Simulation summary

TiN (space group P-6m2) | PBEsol | atomic volume: 10 A^3/atom; vs measured: TiN (Fm-3m): volume = 9.51 Å³/atom (diffraction)
aluminium trichloride (space group R-3), under 3 GPa pressure | HSE06+D3 | atomic volume: 20 A^3/atom; vs measured: AlCl3 (C2/m) at ambient pressure: volume = 22.09 Å³/atom (diffraction)
Hf2CdC (space group R3m) | r2SCAN | atomic volume: 18 A^3/atom
V6PtCd (space group Pm-3) | r2SCAN | atomic volume: 14 A^3/atom
CsRbAu2Cl2F4 (space group Cm) | rev-vdW-DF2 | atomic volume: 26 A^3/atom
NbNiGe (space group P4/nmm) | r2SCAN | atomic volume: 14 A^3/atom
NbTiGe2 (space group P2/m) | PET-OMat-S (machine-learned potential) | atomic volume: 17 A^3/atom
spinel cadmium indium oxide (space group Fd-3m), +2.4% biaxial strain parallel to (111) | PBEsol | atomic volume: 14 A^3/atom; vs measured: unstrained CdIn2O4 (Fd-3m): volume = 13.75 Å³/atom (diffraction)
CuScSe2 (space group P4/mmm) | PET-OMat-S (machine-learned potential) | atomic volume: 20 A^3/atom
In5GaAs3Sb3 (space group P3m1) | r2SCAN | atomic volume: 31 A^3/atom
MoPtAl2 (space group P4/mmm) | PET-MAD-S 1.6 (machine-learned potential) (remark: doubtful: it relaxed to a cell whose proportions differ from the given one's by over 8%) | atomic volume: 15 A^3/atom
ScNi2Si2 (space group I4/mmm) | PBEsol | atomic volume: 14 A^3/atom
BaAgZn2Ga (space group Imm2), under 1 GPa pressure | HSE06 | atomic volume: 23 A^3/atom
VCr3B2 (space group Fmm2) | r2SCAN | atomic volume: 10 A^3/atom
In2GaAl2Sb5 (space group R3m), under 2 GPa pressure | LDA | atomic volume: 29 A^3/atom
ZrTiS4Br4 (space group C2) | rev-vdW-DF2 | atomic volume: 25 A^3/atom
ZrRhNiZn (space group F-43m) | PBEsol | atomic volume: 14 A^3/atom
Pt2P3N (space group P21) | r2SCAN | atomic volume: 14 A^3/atom
MgCd2S3 (space group P-3m1) | r2SCAN | atomic volume: 19 A^3/atom
NaH3N3C3O3Cl (space group R3m) | r2SCAN | atomic volume: 13 A^3/atom
CuPt-ordered Ga0.5Al0.5As, under 2 GPa pressure | vdW-DF3-opt2 | atomic volume: 23 A^3/atom
RbLi2P (space group R-3m) | WC | atomic volume: 23 A^3/atom
NbWVC3 (space group Cm) | PBEsol | atomic volume: 10 A^3/atom
CuAu-ordered copper indium disulfide, +3% biaxial strain parallel to (110) | HSE06 | atomic volume: 22 A^3/atom; vs measured: unstrained CuInS2 (I-42d): volume = 21.20 Å³/atom (diffraction)